Simulation summary

WC predicts that Ti<sub>3</sub>In (Pm-3m) has a density of states within about 0.2 eV of the Fermi energy of 1.088 states/eV per atom.

PBEsol+D3 gives potassium selenide (Fdd2) an atomic volume of 33.5 Å³ per atom. In the lab, K2Se (Fm-3m) shows a volume of 37.69 Å³/atom (diffraction).

HSE06+BSE gives ScGaAl2N4 (P3m1) (+0.5% uniaxial strain along [0001]) a lowest direct exciton binding energy of 0.345 eV, an excitation energy of the lowest-lying bright excitonic state of 3.931 eV and a n(589 nm) with excitonic effects of 2.418.

DFT (r2SCAN) gives Fr<sub>2</sub>Li<sub>3</sub>I<sub>2</sub>Br<sub>3</sub> (C2/m) an average high-frequency dielectric constant of 2.937 and a direction-averaged n(0) of 1.714.